Simulation summary

Task: estimate the r²SCAN+SOC result for cubic RhCo3C (Pm-3m).
Answer: net moment 1.3 μB per atom

Q: What does r2SCAN give for Cr6FePt5 (Immm) (on the lattice of Cr6FeCo5) (remark: doubtful: a control may not isolate what it is meant to, or may not be quite as described)?
A: The net moment is 0.4 μB per atom.

Q: What does HSE03 give for NpBr3 (P63/m) (+0.8% biaxial strain in the (0001) plane)?
A: The net moment is 1.0 μB per atom.

Task: estimate the PBEsol result for orthorhombic VGa2O4 (Imma).
Answer: net moment 0.4 μB per atom

Task: estimate the rVV10+SOC result for hexagonal IrNi5 (P-62m) (at 16 GPa).
Answer: net moment 0.5 μB per atom

Task: estimate the r2SCAN result for tetragonal Ti2Co3Al (P4/mmm) (-2.25% biaxial strain in the (001) plane, other dimensions held).
Answer: net moment 0.3 μB per atom

Q: What does BEEF-vdW give for cubic FeRu7 (Fm-3m)?
A: The net moment is 0.2 μB per atom.

Task: estimate the HSE06 result for rhombohedral NiTiO3 (R32) (-4.5% biaxial strain in the (0001) plane) (remark: not the ground state).
Answer: net moment 0.4 μB per atom
Experiment gives unstrained NiTiO3 (R-3) a saturation moment per atom of 0.446 μB (in a saturating field, 1.5 K, pulsed-field magnetisation).

Task: estimate the PBEsol result for tetragonal MnCo4Al5 (P4/mmm) (+1.5% uniaxial strain along [100], other dimensions held).
Answer: net moment 0.2 μB per atom

Q: What does r²SCAN+SOC give for trigonal WCrSi4C6 (P3m1)?
A: The net moment is 0.2 μB per atom.

Task: estimate the r2SCAN result for rhombohedral Fe3Sn2 (R-3m) (-1.5% biaxial strain in the (0001) plane).
Answer: net moment 1.4 μB per atom
When unstrained Fe3Sn2 (R-3m) is measured, the net moment is 1.18 μB/atom (roughly, at 5 K).

Task: estimate the PBEsol result for NiCo4Ga3 (P4/mmm) (remark: doubtful).
Answer: net moment 0.3 μB per atom

Q: What does PBEsol give for Co2NiCu4 (P1) (on the lattice of Co2PtCu4)?
A: The net moment is 0.5 μB per atom.

Task: estimate the v2-sregTM result for cubic Mn3Si (Fm-3m) (+0.5% uniaxial strain along [111]).
Answer: net moment 0.7 μB per atom

Q: What does LDA give for PdCo2PtSn2 (P3m1)?
A: The net moment is 0.0 μB per atom.

Task: estimate the BEEF-vdW result for monoclinic Li2NiPbO4 (P2/m).
Answer: net moment 0.2 μB per atom

Task: estimate the PBEsol result for rhombohedral MnFe2Al4 (R-3m) (remark: doubtful).
Answer: net moment 0.0 μB per atom

Task: estimate the revTPSS result for cubic BaVSe3 (Pm-3m).
Answer: net moment 0.2 μB per atom

Q: What does HSE06 give for tetragonal CoPd2Zn (P4mm) (+0.75% biaxial strain in the (001) plane)?
A: The net moment is 0.6 μB per atom.

Task: estimate the r2SCAN result for orthorhombic HfTa2VO8 (C222) (at 12 GPa).
Answer: net moment 0.2 μB per atom

Task: estimate the LDA result for trigonal BaIrGeO6 (P312).
Answer: net moment 0.0 μB per atom

Q: What does LDA+U give for PuF3 (P63/mmc)?
A: The net moment is 1.2 μB per atom.

Q: What does r2SCAN give for cubic CsRbCdNiF6 (F-43m) (spins alternating (111) planes)?
A: The net moment is 0.0 μB per atom.

Q: What does SCAN+rVV10 give for NpAl3 (Pm-3m) (+1.5% uniaxial strain along [110]) (remark: not the ground state)?
A: The net moment is 1.1 μB per atom.